DFT results

According to a learned potential, Reuss's bound at 300 K, on a structure that the potential relaxed and DFT didn't, ordered Rb0.5K1.5PdC2 [P3m1, No. 156] has a MLFF Reuss bound on the bulk modulus at T = 300 K of 26.5 GPa. According to a learned potential, Reuss's bound at 300 K, on a structure that the potential relaxed and DFT didn't, NaB3O5 [P21, No. 4] has a MLFF Reuss bound on the bulk modulus at T = 300 K of 58.2 GPa. At the a learned potential, Reuss's bound at 300 K, on a structure that the potential relaxed and DFT didn't level, Hf14Bi [R-3, No. 148] shows a MLFF Reuss bound on the bulk modulus at T = 300 K of 103.5 GPa. According to a learned potential, Reuss's bound at 300 K, on a structure that the potential relaxed and DFT didn't, LaMgAl2 [Cmcm, No. 63] has a MLFF Reuss bound on the bulk modulus at T = 300 K of 57.4 GPa. According to a learned potential, Reuss's bound at 300 K, on a structure that the potential relaxed and DFT didn't, monoclinic FePO4 [P21/c, No. 14] has a MLFF Reuss bound on the bulk modulus at T = 300 K of 52.1 GPa. In the lab, FePO4 (P3121) shows a bulk modulus of 24.2 GPa (high-pressure neutron powder diffraction). According to a learned potential, Reuss's bound at 300 K, on a structure that the potential relaxed and DFT didn't, ZnFe2Te4O12 [I-42d, No. 122] has a MLFF Reuss bound on the bulk modulus at T = 300 K of 33.9 GPa. According to PET-OMAD, Reuss's bound at 300 K (on a structure that the potential relaxed and DFT didn't), CuAlO2 [R-3m, No. 166] has a MLFF Reuss bound on the bulk modulus at T = 300 K of 165 GPa. As measured, it has a bulk modulus of 200 GPa (high-pressure X-ray diffraction). According to a learned potential, Reuss's bound at 300 K, on a structure that the potential relaxed and DFT didn't, Mg2SeS [R-3m] has a MLFF Reuss bound on the bulk modulus at T = 300 K of 73.7 GPa.